1. C8H10N2O3 [#9], external pressure of 8 GPa: HSE06+D3(BJ) calculated lowest direct bandgap 3.167 eV
2. C2H18CdN2O12S2 [#2], external pressure of 1 GPa: HSE06+D3(BJ) calculated lowest direct bandgap 6.972 eV, harmonic mean of the directional hole effective masses 3.539 m_0
3. AlN2Y [#12], in the YScN2 lattice: PBEsol calculated lowest direct bandgap 1.602 eV
4. HfO4Pb2 [#139], external pressure of 12 GPa: M06-HF calculated lowest direct bandgap 8.975 eV
5. CaCs2S4Zn2 [#12], under uniaxial strain of +2% in the [010] direction: DSH+SOC calculated lowest direct bandgap 4.478 eV
6. C6H18B3Cl6N3Ge3 [#161], in the C6H18B3Cl6N3Si3 lattice: rVV10 calculated lowest direct bandgap 4.255 eV
7. Bi2Sb4SeTe8 [#8], ε_biax = +3.6% in the (001) plane: HSE06+D3 calculated lowest direct bandgap 0.416 eV, ΔE vs. the undeformed cell 18.03 meV atom⁻¹, mean biaxial stress (tension positive) 2.369 GPa
8. Bi2OS2 [#129], external pressure of 2 GPa: HSE12s calculated lowest direct bandgap 1.204 eV; vs lab value: Bi2OS2 (P4/nmm): optical gap 0.99 eV (from a Tauc plot that assumes a direct transition, at an unstated temperature, by diffuse reflectance, on a powder)
9. BaGe7P12 [#148], ε_biax = -2% in the (0001) plane: PBEsol calculated lowest direct bandgap 1.105 eV
10. tetrafluoromethane [#36], external pressure of 3 GPa: r2SCANh calculated lowest direct bandgap 11.91 eV
11. MgAl2SnO6 [P-3m1]: r2SCANh calculated lowest direct bandgap 1.553 eV, median optical transition energy E_med 12.14 eV
12. carbon dioxide [#60], external pressure of 8 GPa: B1WC calculated lowest direct bandgap 8.502 eV
13. CaN2Zr [#166]: HISS calculated lowest direct bandgap 2.742 eV
14. Ca3S4SeSr3Te [#5]: HSE06 calculated lowest direct bandgap 3.288 eV
15. BaF10P2Sr [#44], in the BaSrB2F10 lattice: HSE06 calculated lowest direct bandgap 5.854 eV
16. YI3O9 [P21/c]: HSE06 (remark: doubtful: the cell isn't fully relaxed) calculated lowest direct bandgap 5.446 eV
17. double perovskite barium yttrium niobate, under uniaxial strain of +0.5% in the [111] direction: HSE06@PBE calculated lowest direct bandgap 4.893 eV; vs lab value: unstrained Ba2YNbO6 (Fm-3m): band gap 3.8 eV (powder, diffuse reflectance)
18. GeO4Si [#216]: DSH calculated lowest direct bandgap 9.919 eV
19. Cl2F3ISi [#64], external pressure of 1 GPa: HSE06+D3(BJ) calculated lowest direct bandgap 3.754 eV, harmonic mean of the directional hole effective masses 1.171 m_0
20. BInNa2S4 [#82]: PBEsol calculated lowest direct bandgap 2.498 eV
21. Pb5SSe2Te2 [#44], under uniaxial strain of +1.5% in the [010] direction: PBEsol calculated lowest direct bandgap 0.261 eV
22. Br3C3N3 [#15], in the C3Cl3N3 lattice: r2SCAN50+SOC calculated lowest direct bandgap 7.101 eV
23. Sn3Pb5O8 [Cm]: mBEEF calculated lowest direct bandgap 2.078 eV
24. C6H6Se4 [P21]: rVV10 calculated lowest direct bandgap 0.691 eV
25. C10H8N6 [#14], +1.12% shear deformation between [100] and [010]: SCAN0 calculated lowest direct bandgap 5.227 eV
26. FHfN [#166]: HSE06 calculated lowest direct bandgap 3.634 eV, harmonic mean of the directional hole effective masses 1.316 m_0, Hill shear modulus 65.54 GPa, E_Hill 176.3 GPa, elastic stiffness constant C11 330.6 GPa, elastic stiffness constant C12 162.4 GPa
27. Cd4Hg2SeTe5 [#8], external pressure of 1 GPa: r²SCAN calculated lowest direct bandgap 0.492 eV
28. AsB2P [#8]: GLLB-SC calculated lowest direct bandgap 1.873 eV
29. ClH4InNa2O4 [#129]: HSE06 calculated lowest direct bandgap 5.269 eV
30. Al3In5PSb7 [#25]: HSE06 calculated lowest direct bandgap 0.605 eV
31. K2HfClBr5 [I4mm], on the lattice of Rb2HfClBr5: HSE06 calculated lowest direct bandgap 4.407 eV
32. HLa2LiO3 [#71]: r²SCAN calculated lowest direct bandgap 3.129 eV